{"compound": "NbMnH3", "space_group": "Cmcm, no. 63", "method": "DFT (r2SCAN)", "ρ [g/cm^3]": 6.62, "cohesive energy of the solid [eV atom⁻¹]": 3.41, "N(EF) [per eV per atom]": 0.25}
{"compound": "GdMnBr", "space_group": "P-3m1", "method": "DFT (PBE)", "ρ [g/cm^3]": 6.07, "energy above the convex hull of competing phases [meV per atom]": 7, "cohesive energy of the solid [eV atom⁻¹]": 3.87, "N(EF) [per eV per atom]": 0.42}
{"compound": "ZnIn2I4", "space_group": "P21", "method": "r2SCAN+rVV10", "net spin moment [μB/atom]": 0.00}
{"compound": "LiWSe2", "space_group": "P-1, no. 2", "method": "DFT (r2SCAN)", "mean atomic volume [A^3/atom]": 17.7}
{"compound": "CaPt2Ge", "space_group": "P63/mmc, no. 194", "method": "r2SCAN+rVV10", "net spin moment [μB/atom]": 0.00}
{"compound": "EuRu2Ge2", "space_group": "Fddd, no. 70", "method": "DFT (r2SCAN)", "net spin moment [μB/atom]": 1.38}
{"compound": "CaMn2N2", "space_group": "Immm, no. 71", "system": "start: r²SCAN", "method": "G₀W₀@r2SCAN", "r2SCAN+G0W0 band gap [eV]": 0.63, "smallest direct QP gap between same-spin bands from single-shot GW on r2SCAN [eV]": 1.03, "CBM exchange splitting ΔEex (G₀W₀/r²SCAN) [eV]": 0.00, "exchange splitting of the valence band maximum from G₀W₀ on top of r²SCAN [eV]": 0.00}
{"compound": "CoRhPd6", "space_group": "Fm-3m, no. 225", "method": "DFT (r2SCAN)", "net spin moment [μB/atom]": 0.62}
{"compound": "Mg5B6O14", "space_group": "P-1, no. 2", "method": "PBE0", "E_f [eV atom⁻¹]": -2.70}
{"compound": "Sr2AuP", "space_group": "Fm-3m", "method": "DFT (r2SCAN)", "E_f [eV atom⁻¹]": -1.04}
{"compound": "Na2Rh9Tl2Pb6", "space_group": "P6/mmm", "method": "DFT (r2SCAN)", "ρ [g/cm^3]": 11.53, "energy above the convex hull of competing phases [meV per atom]": -4, "cohesive energy of the solid [eV atom⁻¹]": 3.93, "N(EF) [per eV per atom]": 0.46}
{"compound": "orthorhombic perovskite cesium strontium chloride", "method": "r2SCAN+rVV10", "E_f [eV atom⁻¹]": -2.68}
{"compound": "terbium sesquioxide (Tb2O3)", "space_group": "P-3m1, no. 164", "method": "DFT (r2SCAN)", "mean atomic volume [A^3/atom]": 13.7, "experimental value": "Tb2O3 (C2/m): volume = 14.19 Å³/atom (diffraction)"}
{"compound": "ScCo4Si2", "space_group": "P42/mnm", "method": "DFT (r2SCAN)", "E_f [eV atom⁻¹]": -0.45}
{"compound": "zinc dichloride (ZnCl2)", "space_group": "Pnma, no. 62", "method": "DFT (r2SCAN)", "net spin moment [μB/atom]": 0.00}
{"compound": "BaNi2Si4", "space_group": "I4/mmm, no. 139", "method": "DFT (PBE)", "ρ [g/cm^3]": 4.44, "energy above the convex hull of competing phases [meV per atom]": 142, "cohesive energy of the solid [eV atom⁻¹]": 4.54, "N(EF) [per eV per atom]": 0.52}